Zn2Al5 (C2/m), In on the Zn site, in-plane biaxial strain of +1.5%, (001) orientation (pseudocubic {311}), 1-in-10 substitution; PET-OMAD-S (machine-learned potential); energy of substitution: 0.31 eV
silver (Ag) (R-3m); PET-MAD-S 1.6 (machine-learned potential); atomic volume: 17.5 A^3/atom [expt.: Ag (Fm-3m): volume 16.87 Å³/atom (diffraction)]
YRh2Ge2 (I4/mmm), (100) surface, 4.1 Å film; r2SCAN+rVV10; surface formation energy: 1.89 J/m2
GeSi3C3Sn (P3m1), neutral C vacancy (next to 1 Si), 32-atom cell; PBE; maximum host-atom displacement Δr_max: 0.170 angstrom